When a (10-10)-oriented surface of tantalum molybdenum nitride TaMoN2 in P-3m1 (9.9 Å thick) is calculated with PBEsol, the work function is 4.33 eV.
When a (010)-oriented surface of ordered Al0.75In0.25N in Cm (6.4 Å thick) is calculated with vdW-DF-cx, the theoretical smallest direct gap is 1.819 eV.
When a (101)-oriented surface of RbAu4In2 intermetallic in I4/mcm (15.1 Å thick) is calculated with PBEsol, the mean distance to the nearest neighbour is 2.826 Å, the distance between the film's outermost nuclei is 14.15 Å and the shortest distance between two atoms is 2.683 Å.
We ran PBE0@PBE on ordered Hf0.5Zr0.5S3 in Pm and found that its theoretical smallest direct gap is 2.778 eV.
We ran PBEsol on a (11-20)-oriented surface of WC-type VC (9.8 Å thick) and found that its density of states within about 0.2 eV of the Fermi level is 0.678 states/eV per atom, its spin polarisation near the Fermi level is -3.16 % and its largest spin moment on one atom is 0.418 μB.
We ran HSE06@PBE on the (001) surface of ZrGeO4 in I41/a (7.9 Å film) and found that its ionization energy is 8.80 eV.
When O-site N in barium tungsten oxide BaWO4 in C2/c (substitution level 1/16) is calculated with r2SCAN (remark: doubtful), the largest spin moment on one atom is 0.536 μB.
We ran r2SCAN+rVV10 on a (100)-oriented surface of stishovite (SiO2) in P42/mnm (4.2 Å thick) and found that its theoretical smallest direct gap is 5.479 eV. When bulk SiO2 (P42/mnm) is measured, the optical gap is 8.75 eV (single crystal, 290 K, optical absorption threshold).
We ran r2SCAN on antiperovskite Mn3GaC in Pm-3m (remark: doubtful: the k-mesh, or the interpolation on it, may be too coarse) and found that its density of states within about 0.4 eV of the Fermi level is 0.486 states/eV per atom and its spin polarisation near the Fermi level is -31.66 %.
We ran optB88-vdW on wurtzite CdTe in P63mc and found that its energy of formation is -0.38 eV/atom. When CdTe (F-43m) is measured, the formation enthalpy is -92 kJ/mol (298 K).
We ran PW91 on the (110) surface of TiNbGa2 in Pmmm (6.8 Å film) (remark: doubtful: it includes the strain energy of another functional's geometry) and found that its surface energy is 1.42 J/m2.
We ran r2SCAN on a (001)-oriented surface of B20 FeSi (8.8 Å thick) and found that its work function is 4.40 eV.